L12 TiPd3 in Pm-3m / PBEsol / theoretical density 10.54 g/cm³ / mean nearest-neighbour (NN) spacing 2.735 Å / lattice parameter a 3.867 Å / mean distance between the palladium site and the 12 closest atoms 2.735 Å; vs experimental value: a = 3.82 Å (diffraction)
B2 MgAg in Pm-3m, No. 221, +1.6% biaxial strain in the (110) plane / PBEsol / electron-phonon resistivity at 300 K 4 μΩ·cm; vs experimental value: unstrained MgAg (Pm-3m): resistivity 4.873 μΩ cm